First-principles data

When AlAs (F-43m) is measured, the volume is 22.67 Å³/atom (diffraction).
Q: What does PBEsol give for wurtzite AlAs [P63mc, No. 186]?
A: The V/N is 22.9 Å³/atom.

Q: What does PBE give for MgNi2O4 [Fd-3m]?
A: The average DOS within approximately ±0.4 eV of the Fermi level is 0.518 states/eV per atom, the spin polarization near the Fermi level is 94.06 % and the highest spin magnetic moment among all atomic sites is 0.784 Bohr magnetons.

Task: estimate the PBEsol result for SrPdCdCu [F-43m, No. 216].
Answer: theoretical band-gap energy 0.00 eV

Task: estimate the PBE+D3(BJ) result for B2NAs [Amm2, No. 38].
Answer: crystal density 3.614 g/cm³, mean nearest-neighbour (NN) spacing 1.582 Å, unit-cell parameter a 2.909 Å, lattice parameter b 6.719 Å, c-axis lattice parameter 5.197 Å and average nearest-neighbor distance at the 3-coordinate As site 1.901 Å

Q: What does PBE give for CsGeI3 [P4/mbm]?
A: The formation energy is -0.96 eV per atom.

Q: What does PBEsol give for CoZnOS [P3m1, No. 156] (under biaxial strain of +2.4% in the (0001) plane)?
A: The average DOS within approximately ±0.2 eV of the Fermi level is 0.703 states/eV per atom, the average Fermi velocity is 1.190 10⁵ m/s, the spin polarization near the Fermi level is -93.82 %, the highest spin magnetic moment among all atomic sites is 2.449 Bohr magnetons, the strain energy per atom is 7.572 meV atom⁻¹ and the mean biaxial stress (tension positive) is 3.424 GPa.

Task: estimate the PBEsol result for SrGeCO [P3m1, No. 156].
Answer: average electron effective mass 0.15 m₀

Task: estimate the PBE result for YInGa2O6 [P-3m1, No. 164].
Answer: harmonic mean of the directional hole effective masses 1.978 m₀

Task: estimate the PBEsol result for ordered TiSi0.5Ge0.5 [P-6m2, No. 187] (under biaxial strain of +1% in the (11-20) plane) (remark: doubtful).
Answer: average DOS within approximately ±0.2 eV of the Fermi level 0.522 states/eV per atom

Task: estimate the PBEsol result for PbSi5 [P3m1, No. 156] (-1.2% uniaxial strain parallel to [0001]).
Answer: unit-cell parameter a 4.000 Å, c-axis lattice parameter 9.769 Å, crystal density 4.264 g/cm³, mean nearest-neighbour (NN) spacing 2.384 Å, minimum first-shell distance around Si 2.324 Å and maximum first-shell Si–neighbour separation r_max 2.630 Å

Task: estimate the LDA result for ZnSnO3 [R3c, No. 161] ((0001) biaxial strain, ε_∥ = +3%, ε_⊥ = 0).
Answer: average electron effective mass 0.13 m₀

Q: What does PBE+D3(BJ) give for HfSnP2I2 [Pm] (-3% biaxial strain in the (100) plane)?
A: The maximum first-shell P–neighbour separation r_max is 2.621 Å and the ε_zz (z normal to the (100) plane) is 2.750 %.

Q: What does PBE give for Li2PbSn [P4/mmm] (+3% uniaxial strain along [110], other dimensions held)?
A: The longitudinal stress in uniaxial tension (+) or compression (−) is 1.744 GPa.

Q: What does vdW-DF-cx give for HfZrO4 [Pmmn] (+2% biaxial strain in the (001) plane)?
A: The average electron effective mass is 0.86 m₀.

Task: estimate the PW91 result for a sheet of GeSe (+2% biaxial strain in its plane) (remark: without LO-TO splitting).
Answer: top zone-centre optical mode 228 1/cm

Task: estimate the PBEsol result for Ru4C3Si [R3, No. 146].
Answer: V/N 11.3 Å³/atom

Task: estimate the GFN1-xTB (tight binding) result for Mo3ReS8 [P-6m2, No. 187] (+2% uniaxial strain parallel to [11-20]).
Answer: average DOS within approximately ±0.4 eV of the Fermi level 0.199 states/eV per atom, strain energy per atom 2.353 meV atom⁻¹ and longitudinal stress in uniaxial tension (+) or compression (−) 2.130 GPa

Q: What does r2SCAN give for LiCdC12 [P6/mmm, No. 191] (remark: doubtful: it relaxed to a cell whose proportions differ from the given one's by over 8%)?
A: The average DOS within approximately ±0.4 eV of the Fermi level is 0.126 states/eV per atom.

Task: estimate the optB88-vdW result for GaAlNAs [P3m1, No. 156] (remark: doubtful: it includes the strain energy of another functional's geometry).
Answer: formation energy -0.42 eV per atom

Task: estimate the PBE result for CrTaNbC3 [Amm2, No. 38] (alternating spin-up and spin-down (100) planes).
Answer: average DOS within approximately ±0.4 eV of the Fermi level 0.330 states/eV per atom and highest spin magnetic moment among all atomic sites 2.191 Bohr magnetons

Q: What does LDA give for FeBN2 [P-6m2, No. 187]?
A: The formation energy is -0.19 eV per atom.

Task: estimate the PBEsol result for MgZnO2 [R3m] (at 4 GPa).
Answer: unit-cell parameter a 3.201 Å, c-axis lattice parameter 31.21 Å, crystal density 4.376 g/cm³, mean nearest-neighbour (NN) spacing 1.954 Å, minimum first-shell distance around O 1.946 Å and maximum first-shell O–neighbour separation r_max 1.964 Å

Task: estimate the PBEsol result for BaPb [Cmcm, No. 63].
Answer: V/N 40.3 Å³/atom

Q: What does PBEsol give for W5Ge3 [P63/mcm] (+2.25% biaxial strain in the (0001) plane)?
A: The theoretical band-gap energy is 0.00 eV.

Experiment gives ZnS (8H, P63mc) at ambient pressure a band gap of 3.83 eV.
Task: estimate the PBEsol result for 8H-ZnS (6 GPa).
Answer: theoretical E_g (direct) 2.396 eV

Q: What does SevenNet-0 (machine-learned potential) give for CeGeO4 [I41/a] (remark: without LO-TO splitting)?
A: The top zone-centre optical mode is 686 1/cm.

Q: What does PBEsol give for MgCdZnSe3 [P3m1, No. 156] (remark: doubtful)?
A: The ε(0) is 9.7.

Q: What does CHGNet 0.3.0 (machine-learned potential) give for HfMoZrWO8 [P2, No. 3]?
A: The V/N is 14.2 Å³/atom.

Experiment gives unstrained C (phase not stated) a band gap of 5.47 eV (300 K).
Task: estimate the HSE06 result for C [R-3m, No. 166] (under biaxial strain of +1.6% in the (0001) plane).
Answer: theoretical band-gap energy 0.00 eV

Q: What does PBE give for Na5AgTe3 [P-62m, No. 189]?
A: The theoretical E_g (direct) is 0.736 eV.

Task: estimate the PBEsol result for MgS [P63mc, No. 186] (under biaxial strain of -2% in the (0001) plane).
Answer: strain energy per atom 5.706 meV atom⁻¹ and mean biaxial stress (tension positive) -2.064 GPa

Task: estimate the PBEsol result for ordered Cd0.5Zn0.5Se [P3m1, No. 156] (2 GPa).
Answer: lowest zone-center optical phonon frequency (negative if imaginary) 36.24 1/cm